DFT results

Task: estimate the HSE03 result for an atomically thin sheet of BiSc₃SeTe₅.
Answer: calculated lowest direct bandgap 1.212 eV

Q: What does DFT-PBE give for Cu3In2AlO6 (C2/m)?
A: The calculated lowest direct bandgap is 1.136 eV.

Q: What does DFT-PBE give for TiWO₅ (Pmc2₁)?
A: The calculated lowest direct bandgap is 0.870 eV.

Experiment gives In2Ge2O7 (C2/m) at ambient pressure a band gap of 4.43 eV.
Task: estimate the HSE06@PBE result for cubic In₂Ge₂O₇ (external pressure of 6 GPa).
Answer: calculated lowest direct bandgap 3.338 eV

Q: What does PBE0@PBE give for CdSnO₂ (P4mm) (at the lattice parameters of ZnSnO₂)?
A: The calculated lowest direct bandgap is 2.128 eV.

Task: estimate the HSE06@PBE result for Li₈PtO₆ (R3̄) (external pressure of 5 GPa).
Answer: calculated lowest direct bandgap 4.102 eV

Experimentally, unstrained SrTiO3 (cubic perovskite, Pm-3m) has a smallest direct gap of 3.77 eV (single crystal, 300 K, spectroscopic ellipsometry).
Q: What does DFT (r2SCAN) give for SrTiO₃ (R3m) (at the lattice parameters of BaTiO₃)?
A: The calculated lowest direct bandgap is 3.503 eV.

Q: What does GW (G₀W₀@PBE) give for MgCdZnO3 (Imm2) (+3% uniaxial strain along [100])?
A: The calculated lowest direct bandgap is 1.743 eV.

Q: What does HSE06@PBE give for LiNbO₂ (P6₃/mmc) ((112̄0)-plane biaxial strain: -0.5%)?
A: The calculated lowest direct bandgap is 2.378 eV.

In experiments on TiO2 (P42/mnm), the smallest direct gap is 3.2 eV (rutile).
Q: What does GW (G₀W₀@PBEsol) give for rutile TiO2 (P42/mnm)?
A: The calculated lowest direct bandgap is 3.262 eV.

Q: What does TPSS give for MgCdZn₄O₆ (P3m1)?
A: The calculated lowest direct bandgap is 0.485 eV.

Experiment gives Cs2PtCl6 (Fm-3m) an optical gap of 2.16 eV (powder).
Q: What does rev-vdW-DF2 give for vacancy-ordered double perovskite Cs₂PtCl₆ (Fm3̄m)?
A: The calculated lowest direct bandgap is 1.750 eV.

Task: estimate the DFT-PBEsol result for alpha-quartz BeF₂ ((0001)-plane biaxial strain: +1.5%).
Answer: calculated lowest direct bandgap 8.462 eV

Q: What does DFT-PBE give for ordered Sn₀.₅Ge₀.₅Te₀.₅Se₀.₅ (P1)?
A: The calculated lowest direct bandgap is 0.222 eV.

Q: What does PBE+rVV10L give for Ge3Si5 (P3m1) (-3% biaxial strain in the (0001) plane, other dimensions held) (remark: doubtful: the gap is so narrow that the bands may be crossed or inverted)?
A: The calculated lowest direct bandgap is 0.731 eV.

Q: What does r2SCAN+rVV10 give for YSeH (P6̄m2) ([112̄0] axis strained by +2.4%, remaining dimensions unchanged)?
A: The calculated lowest direct bandgap is 2.194 eV.

Task: estimate the GW (G₀W₀@PBE) result for GeSi₅ (I4̄m2) (external pressure of 2 GPa).
Answer: calculated lowest direct bandgap 1.075 eV

Task: estimate the DFT (LDA) result for CSi₅N₈ (I4̄) (under uniaxial strain of -0.5% in the [001] direction).
Answer: calculated lowest direct bandgap 2.480 eV

When unstrained AlAs (zincblende, F-43m) is measured, the smallest direct gap is 3.14 eV (300 K, transmission).
Q: What does HSE06@PBE give for cubic AlAs (under uniaxial strain of +1.5% in the [001] direction)?
A: The calculated lowest direct bandgap is 2.446 eV.

Task: estimate the GFN1-xTB (tight binding) result for ordered Ge₀.₂₅Si₀.₇₅ (Fmm2) ((100) in-plane biaxial strain of +2%, no out-of-plane cell relaxation) (remark: doubtful: the gap is so narrow that the bands may be crossed or inverted).
Answer: calculated lowest direct bandgap 0.488 eV

Task: estimate the PBE0@PBE result for ordered BiTa₀.₅Nb₀.₅O₄ (Pm) (under uniaxial strain of -3% in the [100] direction).
Answer: calculated lowest direct bandgap 4.637 eV

Q: What does r2SCAN+rVV10 give for BiAlO₃ (R3̄c) (external pressure of 2.5 GPa)?
A: The calculated lowest direct bandgap is 3.112 eV.

Q: What does DFT-PBE give for LuScSi2O7 (C2) (on the lattice of YLuSi2O7)?
A: The calculated lowest direct bandgap is 4.321 eV.

Task: estimate the hybrid DFT (HSE06) result for ordered InP₀.₅As₀.₅ (P4̄m2) (under uniaxial strain of +1% in the [001] direction).
Answer: calculated lowest direct bandgap 0.671 eV